r2SCAN run on GaAl3O6 in Pna21 finished: formation energy = -2.98 eV per atom
r²SCAN+U+rVV10 run on AuCr2SbO4 in R3 finished: cell volume per atom = 13.5 Å³ per atom
r²SCAN+rVV10 run on C19N in P-1 finished: formation energy = 0.04 eV per atom
r2SCAN run on FeCo7 in P-6m2 finished: cell volume per atom = 10.8 Å³ per atom
r2SCAN run on manganese dioxide (MnO2) in Pbcn finished: formation energy = -1.99 eV per atom [experimental value: MnO2 (P42/mnm): formation enthalpy = -520 kJ/mol (298 K, Kubaschewski thermochemical tables)]
r²SCAN+U run on AuHfTiO5 in P1 finished: computed band gap = 0.54 eV
r²SCAN+U+rVV10 run on FeIn2GaO6 in Pmma finished: mass density = 6.47 g/cc, energy relative to competing phases = 8 meV/atom
r²SCAN+rVV10 run on La4AsO2 in P1 (remark: the magnetic order is undecided) finished: magnetization M = 0.05 μ_B/atom